Calculated properties

Formula  Space group  System  Method  Remark  Result  observed
Sc2S3  C2/c  Te substituting for S (site 1 of 2), 1 in 30  DFT-HSE06  -  theoretical widest gap near the Fermi level 1.508 eV; theoretical gap between filled and empty levels 1.508 eV  undoped Sc2S3 (Fddd): band gap 2.8 eV
IrNi8  I4/mmm  neutral H in an interstitial position, 27-atom cell  DFT-r2SCAN  -  density of states within about 0.4 eV of the Fermi level 1.097 states/eV per atom; spin polarisation near the Fermi level -67.20 %; net spin moment of the cell 21.04 μB; largest spin moment on one atom 0.900 μB  -
Ag3Cu  P4/nmm  -  OFR2  -  density of states within about 0.4 eV of the Fermi level 0.289 states/eV per atom  -
Cu2ZnSnS4  I-42m  V substituting for Cu, 1 in 8  r2SCANh  doubtful: the cell isn't fully relaxed  theoretical widest gap near the Fermi level 0.732 eV; theoretical gap between filled and empty levels 0.000 eV; net spin moment of the cell 3.25 μB; largest spin moment on one atom 2.472 μB  -
VIr2Zn  P4/mmm  (110) surface, 7.9 Å film  HSEsol  -  density of states within about 0.2 eV of the Fermi level 0.550 states/eV per atom  -
Rb2NaIrBr6  P-3m1  (10-10) surface, 6.4 Å film  HLE17  -  ionization energy 6.46 eV  -
Ti3Rh4Pd  P4/mmm  -  OFR2  doubtful: the average over energy may be far from the value at the Fermi level itself, and can even change the other way  density of states within about 0.4 eV of the Fermi level 0.600 states/eV per atom  -
Fe2Ga2S5  P-3m1  sheet, 2 layers  DFT-r2SCAN  not the ground state  ionization energy 4.31 eV  -
LiAlSe2  I-42d  (110) surface, 4.1 Å film  HSEsol  -  ionization energy 6.91 eV  -
GaI2  C2  -  r2SCAN+rVV10  -  volume 39.7 Å³ per atom  GaI2 (R3c): volume 39.97 Å³/atom (diffraction)
In3GaSe2S2  P3m1  neutral In vacancy (site 2 of 6), 48-atom cell, from the pure elements  DFT (LDA)  doubtful: it includes the strain energy of another functional's geometry  formation energy 2.31 eV  -
Mg2CdZnSe4  Cm  (010) surface, 10.4 Å film  DFT (LDA)  doubtful: it includes the strain energy of another functional's geometry  surface energy 0.51 J/m²  -
spinel Sc2MnS4  -  neutral Sc antisite on the Mn site, 28-atom cell  DFT-HSE06  not the ground state; doubtful: the moment doesn't fit the electron count, so bands are partly filled on this k-mesh  theoretical widest gap near the Fermi level 2.113 eV; theoretical gap between filled and empty levels 0.000 eV; net spin moment of the cell 15.25 μB; largest spin moment on one atom 4.452 μB  -
RhPtGe  F-43m  (110) surface, 10.1 Å film  DFT-PBEsol  -  surface energy 1.79 J/m²  -
ZnAl2SeTe3  P1  -  DFT-PBEsol  doubtful  hole mass (harmonic mean over directions) 0.303 m_e  -
Mo4NiCuAl10  Pmmm  neutral Al vacancy (next to 6 Al, 2 Cu and 4 Mo), 32-atom cell, from the pure elements  DFT-PBEsol  -  formation energy 3.06 eV  -
Hf3RhCo2  P4/mmm  -  DFT-PBEsol  -  lowest optical phonon at the zone centre (negative if imaginary) 56.64 cm⁻¹  -
Ti3Sb  I4/mcm  -  PET-OMat-S (machine-learned potential)  -  volume 18.5 Å³ per atom  Ti3Sb (Pm-3n): volume 17.76 Å³/atom (diffraction)
Na2AuCoO4  Amm2  -  HISS  not the ground state  theoretical widest gap near the Fermi level 3.891 eV; theoretical gap between filled and empty levels 3.891 eV; largest spin moment on one atom 1.776 μB  -
Fe6SiGe2  P31m  neutral Fe vacancy (13-fold site), 27-atom cell  DFT-r2SCAN  -  largest shift of a host atom 0.139 Å  -
V2W  P63/mmc  neutral vanadium vacancy (site 1 of 2), 36-atom cell, V-rich  DFT-PBEsol  -  formation energy 2.08 eV  -
KNaSr2Cl6  R3  substitutional Ba on the K site, 1 in 4  DFT-r2SCAN  -  theoretical widest gap near the Fermi level 5.531 eV; theoretical gap between filled and empty levels 0.000 eV  -
TiMo2GaC2  P63/mmc  substitutional Cd on the Ga site, 1 in 8  r2SCAN+D3(BJ)-ATM  -  density of states within about 0.4 eV of the Fermi level 0.403 states/eV per atom  -
PtNi3  R-3m  (11-20) surface, 3.9 Å film  DFT-HSE06  -  magnetic moment 0.85 μB per atom  -
Ge3Bi2S6  Cm  substitutional Cl on the S site (site 3 of 6), 1 in 18  GAM  doubtful: it includes the strain energy of another functional's geometry  substitution energy -0.83 eV  -
Sr2RhPd3In4  C222  -  mBEEF  -  density of states within about 0.4 eV of the Fermi level 0.489 states/eV per atom  -
Zn8SeTe7  P3m1  neutral Zn vacancy (site 3 of 8), 48-atom cell  DFT-PBEsol  doubtful  net spin moment of the cell 0.336 μB; largest spin moment on one atom 0.049 μB  -
Ca2Ag4SnGe3  Amm2  -  DFT-PBEsol  -  density of states within about 0.4 eV of the Fermi level 0.331 states/eV per atom; energy of mixing from CaAg2Ge2 and CaAg2Sn2 in the I4/mmm structure 7.145 meV/atom  -
C15 YbFe2  Fd-3m  neutral Fe vacancy, 24-atom cell  DFT-PBEsol  -  spin polarisation near the Fermi level -34.85 %; largest spin moment on one atom 1.732 μB  -
InAlAsSb  Pmmn  (100) surface, 22.5 Å film  GAM  doubtful  density of states within about 0.2 eV of the Fermi level 0.385 states/eV per atom  -
NiAgCu2  R3m  (11-20) surface, 5.3 Å film  HISS  doubtful: it includes the strain energy of another functional's geometry  surface energy 0.99 J/m²  -
EuZnSbF  P4/nmm  -  DFT-PBEsol  -  theoretical band gap 0.00 eV  -